DFT results

BiKSTe in P2$_1$/m by PBEsol => unit cell dimension a 7.484 Å, cell length b 4.305 Å, length of lattice vector c 8.088 Å, density 5.466 g/cm3, average nearest-neighbor distance 2.976 Å, interaxial angle β in the conventional cell 108.1 °
CMoV in P3m1, periodic 3/3 multilayer by rev-vdW-DF2 (remark: doubtful: it includes the strain energy of another functional's geometry) => formation energy -0.32 eV atom⁻¹
rock-salt BrK in Fm$\bar{3}$m by GW (G₀W₀@HSE06) => computed electronic band gap 7.39 eV [expt.: band gap = 7.3 eV (300 K)]
B$_3$Cr$_2$ in Cmcm by PBEsol+DMFT => largest long-lived d-shell local moment in the paramagnetic state 0.342 Bohr magnetons, largest unscreened (instantaneous) d-shell local moment 1.911 Bohr magnetons, quasiparticle mass renormalisation 1.305
Hf2Ru in P4/mmm by r2SCAN => mean atomic volume 18.5 Å^3/atom
AlCu$_2$GaTe$_4$ in Pc, periodic 2/2 multilayer by HSE06 => formation energy -0.47 eV atom⁻¹
D022 TaAl3 in I4/mmm by MS-PBEl => mean atomic volume 15.8 Å^3/atom [expt.: volume = 15.75 Å³/atom (293 K, diffraction)]
Ag$_2$Sb$_2$SeTe in Pmc2$_1$, periodic 1/1 multilayer by LDA => density of states within about 0.4 eV of the Fermi energy 0.136 states/eV per atom
Ba2Cu2BiAs in P-3m1, 2 + 2 superlattice by rev-vdW-DF2 (remark: doubtful: it includes the strain energy of another functional's geometry) => formation energy -0.67 eV atom⁻¹
AlGaTeSSe in Cc, 1 + 1 superlattice by PET-OMAD-S (machine-learned potential) => mean atomic volume 28.1 Å^3/atom
Cu$_2$MgS$_2$Se$_2$Sn in P2, periodic 1/1 multilayer by r2SCAN => mean atomic volume 22.2 Å^3/atom
Ni$_2$SbY in P6$_3$/mmc by PBEsol => formation energy -0.63 eV atom⁻¹